First-principles data

Formula; Symmetry; System; Theory; Remark; Result; measured
CoPd3; Pm-3m, No. 221; -; rSCAN; -; "density of electronic states g(E) within roughly 0.4 eV on either side of the Fermi level 1.353 states/eV per atom; near-E_F spin polarization -70.06 %; max. atomic spin moment m_s 2.237 μB; ΔE_mix vs. Fm-3m Pd and Fm-3m Co 53.44 meV per atom"; CoPd3 (alloy, Fm-3m): ordered moment = 2 μB (for Co, neutron diffuse scattering)
Ge3Y4; I-43d, No. 220; As_Ge defect, 16.7% As; PBEsol; -; density of electronic states g(E) within roughly 0.4 eV on either side of the Fermi level 0.591 states/eV per atom; -
HgN2Si; R3m, No. 160; -; SCAN; doubtful: the average over energy may be far from the value at the Fermi level itself, and can even change the other way; density of electronic states g(E) within roughly 0.4 eV on either side of the Fermi level 0.075 states/eV per atom; -
Cs2CuF6; Fm-3m, No. 225; Rb_Cs defect, 25% Rb; TPSS; doubtful: the average over energy may be far from the value at the Fermi level itself, and can even change the other way; "density of electronic states g(E) within roughly 0.4 eV on either side of the Fermi level 0.316 states/eV per atom; near-E_F spin polarization 95.20 %"; -
N2NbZr; P-6m2, No. 187; C_N defect, 1 in 18; r²SCAN; -; density of electronic states g(E) within roughly 0.4 eV on either side of the Fermi level 0.379 states/eV per atom; -
C2GeSn3; P6_3mc, No. 186; Ga_Sn defect (next to 4 C), 5.56% Ga; r2SCAN+rVV10; -; density of electronic states g(E) within roughly 0.4 eV on either side of the Fermi level 0.137 states/eV per atom; -
HfN3TiZr; Imm2, No. 44; C_N defect (site 1 of 3), 16.7% C; AM05; -; density of electronic states g(E) within roughly 0.4 eV on either side of the Fermi level 0.331 states/eV per atom; -
GeSb2Se2Te2; R-3m, No. 166; neutral Se_Te defect, 28-atom cell; AM05; doubtful: the cells may differ in a second way, such as a distortion that only some of them made, so their differences needn't come from the stated change; density of electronic states g(E) within roughly 0.4 eV on either side of the Fermi level 0.290 states/eV per atom; -
C3GeSi8; P3m1, No. 156; P_C defect (site 3 of 3), 1 in 9; GFN1-xTB (tight binding); -; density of electronic states g(E) within roughly 0.4 eV on either side of the Fermi level 0.200 states/eV per atom; -
Th2FeReB8; Amm2; -; SCAN; -; "density of electronic states g(E) within roughly 0.4 eV on either side of the Fermi level 0.203 states/eV per atom; near-E_F spin polarization -18.01 %; max. atomic spin moment m_s 2.451 μB"; -
1T-tantalum diselenide; P-3m1, No. 164; Ti_Ta defect, under -3% of biaxial strain in the (0001) plane, 1 in 9; optB88-vdW; -; density of electronic states g(E) within roughly 0.4 eV on either side of the Fermi level 0.462 states/eV per atom; -
Ge3Sn; P6_3mc, No. 186; neutral Ge_Sn defect, 32-atom cell; revPBE; -; density of electronic states g(E) within roughly 0.4 eV on either side of the Fermi level 0.074 states/eV per atom; -
SnSi2Ge3; P3m1; neutral Ge-on-Si antisite (site 2 of 2), 24-atom cell; PBEsol; -; density of electronic states g(E) within roughly 0.4 eV on either side of the Fermi level 0.091 states/eV per atom; -
AlAsIn2N2; Pm, No. 6; Pb_Al defect (site 1 of 2), 1 in 4; PBE; -; density of electronic states g(E) within roughly 0.4 eV on either side of the Fermi level 0.119 states/eV per atom; -
Se3TaTeW; P3m1, No. 156; neutral V_Te defect, 24-atom cell; optB88-vdW; doubtful; density of electronic states g(E) within roughly 0.4 eV on either side of the Fermi level 0.477 states/eV per atom; -
BGaSb2; R3m, No. 160; Ge_Ga defect, 25% Ge; r²SCAN; -; density of electronic states g(E) within roughly 0.4 eV on either side of the Fermi level 0.188 states/eV per atom; -
B8NbTa4Ti2V; C2/m, No. 12; -; PBEsol; -; "density of electronic states g(E) within roughly 0.4 eV on either side of the Fermi level 0.255 states/eV per atom; mixing energy relative to Ta2TiVB4 and Ta2TiNbB4 in the P2/m structure 5.193 meV per atom"; -
N5Ta2W3; P-6m2, No. 187; -; rev-vdW-DF2; -; density of electronic states g(E) within roughly 0.4 eV on either side of the Fermi level 0.375 states/eV per atom; -
Ti2CuAl3; Cm; Zn substituting for Al (next to 4 Al, 2 Cu and 6 Ti), 16.7% Zn; r²SCAN; -; density of electronic states g(E) within roughly 0.4 eV on either side of the Fermi level 0.708 states/eV per atom; -
HfN2Zr; Pm, No. 6; neutral V_Hf defect (site 1 of 3), 24-atom cell; r²SCAN; -; density of electronic states g(E) within roughly 0.4 eV on either side of the Fermi level 0.252 states/eV per atom; -
HfPtSe6Ta; -; two-dimensional (2D) nanosheet; r²SCAN; doubtful; density of electronic states g(E) within roughly 0.4 eV on either side of the Fermi level 0.368 states/eV per atom; -
ZrTi3Si4; Pm; neutral Ti-on-Zr antisite, 32-atom cell; LDA; -; density of electronic states g(E) within roughly 0.4 eV on either side of the Fermi level 0.423 states/eV per atom; -
Zr3C2; R-3c; (0001) surface, 8.0 Å film; r²SCAN; -; density of electronic states g(E) within roughly 0.4 eV on either side of the Fermi level 0.844 states/eV per atom; -
MoNiSi; F-43m, No. 216; Cu_Ni defect, 1 in 8; PBE; -; "density of electronic states g(E) within roughly 0.4 eV on either side of the Fermi level 1.004 states/eV per atom; near-E_F spin polarization 13.11 %; total spin moment m_s of the cell 11.99 μB; max. atomic spin moment m_s 1.168 μB"; -